DFT results

We ran DFT (PBE) on NaBrO3 (space group P213) and found that its volume is 15.9 Å³ per atom. Measurements on it find a volume of 15.09 Å³/atom (diffraction). When CsCl-type IrSc is calculated with PBE0, the magnetic moment is 0.00 μB per atom. We ran B3LYP on CrB-type ScSi and found that its formation energy is -0.75 eV per atom. We ran r²SCAN+rVV10 on pyrochlore Os2KO6 and found that its formation energy is -1.33 eV per atom. When beta-AuTi3 is calculated with rev-vdW-DF2, the volume is 16.3 Å³ per atom. In the lab, it shows a volume of 16.54 Å³/atom (diffraction). We ran vdW-DF3-opt2 on half-Heusler NiYSb and found that its lattice constant a is 6.317 Å. In the lab, it shows a = 6.312 Å (diffraction). When AlSc2 (space group P63/mmc, #194) is calculated with r²SCAN+D4, the magnetic moment is 0.26 μB per atom. When Nb2C (space group Pnma, #62) is calculated with HSE06+D3, the volume is 13.3 Å³ per atom. When MgBaF4 (space group Cmc21, #36) is calculated with DFT (PBEsol), the static dielectric constant is 12.0. Experimentally, MgBaF4 (Cmc21) has a static permittivity of 10 (film). We ran vdW-DF2 on hcp Hf (space group P63/mmc) and found that its elastic constant C33 is 184 GPa, its elastic constant C44 is 49.0 GPa and its elastic constant C66 is 51.4 GPa. Experimentally, it has a C33 of 196.9 GPa (hcp, single crystal, 298 K, contains 4.1 mass% Zr), a C44 of 55.7 GPa (hcp, 298 K) and a C66 of 52 GPa (single crystal, 298 K). We ran r²SCAN-L on chalcopyrite FeAgSe2 (space group I-42d, #122) (remark: in its own antiferromagnetic order) and found that its magnetic moment is 0.00 μB per atom. We ran HSE06+D3 on BaNd2Ti3O10 (space group P21/m) (remark: it relaxed far from the starting structure) and found that its lattice constant a is 7.616 Å, its lattice constant b is 7.542 Å, its lattice constant c is 14.259 Å and its cell angle β is 97.55 degrees. We ran rev-vdW-DF2 on jamesonite FePb4Sb6S14 and found that its formation energy is -0.40 eV per atom. We ran PBEsol+U, on the crystal relaxed again in that, with a U of 7 eV on Cu on T′-CuNd2O4 (space group I4/mmm, #139) (remark: the highest of several in any direction) and found that its LO phonon at Γ is 577 cm⁻¹. We ran AM05 on body-centered cubic Rb and found that its volume is 91.4 Å³ per atom. Experiment gives it a volume of 88.37 Å³/atom (77 K, diffraction). We ran r²SCANh on BiCu3O8Se2Cl francisite and found that its spin moment of Cu is 0.73 μB. When cubic pyrochlore Re2Cd2O7 is calculated with hybrid DFT (HSE06), the spin moment of Re is 0.97 μB. We ran BLYP on Ti2GeC MAX phase (space group P63/mmc, #194) and found that its volume is 14.0 Å³ per atom. When YbNaP2S6 (space group P-1, #2) is calculated with PBE0, the computed band gap is 2.39 eV. When Li2Mo2O11Se2 (space group Pmn21, #31) is calculated with PBE0, the computed band gap is 4.53 eV. We ran MS2 on AgZr2 (space group I4/mmm, #139) and found that its formation energy is -0.13 eV per atom. We ran vdW-DF2 on cubic MnTlCl3 and found that its elastic constant C33 is 53.8 GPa, its elastic constant C44 is 16.0 GPa and its elastic constant C66 is 16.0 GPa. We ran DFT-LDA on 1T-ZrS2 and found that its formation energy is -1.60 eV per atom. Experiment gives ZrS2 (P-3m1) a formation enthalpy of -577.4 kJ/mol (hexagonal, 298 K). When Ru is calculated with DFT (PBEsol), the isotropic shear modulus is 216 GPa, the isotropic Young's modulus is 538 GPa, the isotropic Poisson's ratio is 0.243, the elastic constant C11 is 630 GPa, the elastic constant C12 is 206 GPa and the elastic constant C13 is 191 GPa. Measurements on Ru (P63/mmc) find a shear modulus of 172 GPa, a Young's modulus of 414 GPa (hcp, 293 K, static), a Poisson's ratio of 0.251 (hcp), a C11 of 562.6 GPa (hcp, single crystal, 298 K, adiabatic), a C12 of 187.4 GPa (hexagonal, single crystal, 293 K, ultrasonic) and a C13 of 168 GPa (hcp, 300 K). When tetragonal BaC2 (space group I4/mmm) is calculated with DFT-LDA, the formation energy is 0.20 eV per atom. In experiments on it, the formation enthalpy is -17.7 kcal/mol (298 K). We ran HSE06+D3 on GdLiF4 (space group I41/a, #88) and found that its static dielectric constant is 7.9. We ran vdW-DF2 on γ-Ni2SiO4 and found that its bulk modulus is 178 GPa. Experimentally, it has a bulk modulus of 227 GPa (spinel, single crystal, static compression XRD). When alpha-quartz GeO2 is calculated with DFT (r2SCAN), the formation energy is -1.74 eV per atom. Experiment gives GeO2 (P3121) a formation enthalpy of -537.6 kJ/mol, or -1.857 eV/atom (hexagonal). When AgSbO3 (space group Fd-3m) is calculated with DFT (PBE), the volume is 14.2 Å³ per atom. As measured, AgSbO3 (Fd-3m) has a volume of 13.44 Å³/atom (298 K, diffraction). When V4O7 (space group P-1) is calculated with PBE0, the computed least direct gap is 2.94 eV. In the lab, V4O7 (P-1) shows a band gap of 0.15 eV. When orthorhombic CaGeO3 perovskite is calculated with RPBE, the elastic constant C33 is 271 GPa, the elastic constant C44 is 103 GPa and the elastic constant C66 is 121 GPa. We ran DFT (r2SCAN) on UO (space group Fm-3m) and found that its cohesive energy is 6.72 eV per atom.